When the (010) facet of PbSO3 [P2_1/m, monoclinic] (film thickness 5.4 Å) is calculated with PBE+rVV10L, the ionization energy is 6.18 eV.

We ran rev-vdW-DF2 on ZrSn2S6 [C2/m, monoclinic] and found that its V/N is 23.1 Å^3/atom.

In the lab, PdS (P42/m) shows a volume of 17.07 Å³/atom (diffraction). When PdS [P42/mmc] is calculated with PET-OMat-S (machine-learned potential), the V/N is 19.3 Å^3/atom.

We ran HSE06+D3(BJ) on Cd3ZnTe4 [P-43m] and found that its calculated widest DOS gap near the Fermi level E_F is 1.568 eV and its calculated energy gap between occupied and unoccupied states is 1.568 eV.

We ran HSE06 on a two-dimensional crystal of VCrP2Se8 [C2, monoclinic] (thickness of 2 layers) and found that its total magnetic moment per atom is 0.42 μB per atom.

When the neutral point defect V_Ti in TiPtSi [Pnma, orthorhombic] (periodic cell with 24 atoms) is calculated with PBE, the average outward displacement of the defect's nearest neighbors is -0.016 angstrom and the largest displacement of a host atom is 0.114 angstrom.

When a two-dimensional crystal of CuAlPBr [R3m, rhombohedral] (1-layer) is calculated with rev-vdW-DF2, the calculated band-gap energy is 0.00 eV.

When Sn2Si2SO7 [Cm, monoclinic] is calculated with HSE06@PBE, the calculated band-gap energy is 2.29 eV.

Experiment gives Ag (Fm-3m) a mean surface energy of 1.14 J/m² (crystal-vapour). When the (0001) surface of 4H-Ag [P63/mmc] (12.1 Å film) is calculated with LDA (remark: doubtful: it includes the strain energy of another functional's geometry), the γ_surf is 1.14 J m⁻².

We ran r2SCAN on a neutral Si-on-Ni antisite in NiSi [Pmmn] (32-atom cell) and found that its DOS near E_F (about ±0.4 eV) is 0.343 states/eV per atom.

When CoFe (Pm-3m) is measured, the ordered moment is 2.9 μB (for Fe). When B2 CoFe [Pm-3m] is calculated with PBEsol, the DOS near E_F (about ±0.2 eV) is 0.727 states/eV per atom, the spin polarisation near the Fermi level is -60.80 % and the highest spin magnetic moment among all atomic sites is 2.767 μ_B.

When the (100) facet of β-Ga2O3 [C2/m, monoclinic] (film thickness 17.9 Å) is calculated with PBE, the ionization energy is 7.02 eV.

We ran PBE on Fe3Ni5 [Amm2, orthorhombic] (remark: doubtful: it includes the strain energy of another functional's geometry) and found that its formation enthalpy is 0.01 eV atom⁻¹.

When the neutral point defect Al_Ti in Ti2AlN [P6_3/mmc, hexagonal] (32-atom simulation cell, with respect to the elemental phases) is calculated with PBE (remark: doubtful: it includes the strain energy of another functional's geometry), the formation enthalpy is 1.95 eV.

When the (100) facet of GeSi2N4 [P2_1/m, monoclinic] (film thickness 13.5 Å) is calculated with HSE06, the ionization energy is 7.51 eV.

When a two-dimensional crystal of Ta2NiSe5 is calculated with PBE, the work function is 4.96 eV.

When the (001) facet of MgTa2O6 [P4_2/mnm, tetragonal] (film thickness 9.3 Å) is calculated with PBE, the mean nearest-neighbor separation is 1.896 angstrom, the distance between the top and bottom atomic planes of the slab is 8.556 angstrom and the shortest interatomic distance d_min is 1.861 angstrom.

We ran PET-OMat-S (machine-learned potential) on Ni3Si [Pm-3m] and found that its V/N is 10.7 Å^3/atom.

When InAl5 [P2/m, monoclinic] is calculated with PBE, the DOS near E_F (about ±0.4 eV) is 0.383 states/eV per atom.

When Cd5ZnSe6 [R3, rhombohedral] is calculated with HSE06@PBE, the calculated widest DOS gap near the Fermi level E_F is 1.392 eV and the calculated energy gap between occupied and unoccupied states is 1.392 eV.

Experimentally, KBe2BO3F2 (R32) has an optical gap of 8.45 eV (UV absorption edge). We ran HSE06@PBE on KBe2BO3F2 [R32, rhombohedral] and found that its calculated widest DOS gap near the Fermi level E_F is 8.019 eV and its calculated energy gap between occupied and unoccupied states is 8.019 eV.

Measurements on MgSe (F-43m) find a band gap of 4.0 eV (zincblende). We ran revPBE on zinc-blende MgSe and found that its calculated widest DOS gap near the Fermi level E_F is 2.933 eV and its calculated energy gap between occupied and unoccupied states is 2.933 eV.

When Ga5AsSb4 [I-4m2] is calculated with PET-MAD-S 1.6 (machine-learned potential), the isotropic shear modulus μ (Hill approximation) is 32.26 GPa, the polycrystalline Young's modulus (Hill) is 80.16 GPa, the elastic stiffness constant C11 is 100.2 GPa, the elastic stiffness constant C12 is 18.11 GPa, the elastic stiffness constant C13 is 37.03 GPa and the elastic stiffness constant C33 is 81.61 GPa.

When BaAg2As2 [I4/mmm, tetragonal] is calculated with PBE, the DOS near E_F (about ±0.4 eV) is 0.348 states/eV per atom.

We ran PBE+D3(BJ) on the point defect Br_Se (site 3 of 4) in VSSe [P3m1, trigonal] (25% Br doping) and found that its DOS near E_F (about ±0.4 eV) is 0.436 states/eV per atom, its spin polarisation near the Fermi level is -18.77 %, its total spin magnetic moment of the cell is 2.422 μ_B and its highest spin magnetic moment among all atomic sites is 0.775 μ_B.

When a two-dimensional crystal of ordered MoTe1.5Se0.5 is calculated with rSCAN (remark: doubtful: it includes the strain energy of another functional's geometry), the mixing energy relative to isostructural MoTe2 and MoSe2 sheets is -18.32 meV/atom.

When the point defect In_Ti in alpha-Ti [P6_3/mmc, hexagonal] (site fraction 1/36) is calculated with MACE-MPA-0 (machine-learned potential), the substitutional energy is -0.36 eV.

In experiments on InSb (F-43m), the ionisation energy is 4.8 eV (photoemission threshold). When the (11-20) surface of wurtzite InSb [P63mc] (6.9 Å film) is calculated with WC, the ionization energy is 4.86 eV.

We ran r2SCAN on ordered AuBr0.5Cl0.5 [I4_1md, tetragonal] and found that its calculated band-gap energy is 2.28 eV.

When the (11-20) facet of ordered Ga0.4Al0.6As0.8Sb0.2 [R3m, rhombohedral] (film thickness 8.3 Å) is calculated with LDA, the ionization energy is 5.27 eV.

We ran r2SCAN on the (110) facet of V2MnFe [P4/mmm, tetragonal] (film thickness 6.0 Å) (remark: doubtful) and found that its DOS near E_F (about ±0.2 eV) is 0.687 states/eV per atom, its spin polarisation near the Fermi level is -20.94 % and its highest spin magnetic moment among all atomic sites is 3.389 μ_B.

When the neutral point defect Ba_i in Ba2IrO4 [I4/mmm, tetragonal] (35-atom simulation cell, with respect to the elemental phases) is calculated with PBEsol (remark: doubtful: it includes the strain energy of another functional's geometry), the formation enthalpy is 1.13 eV.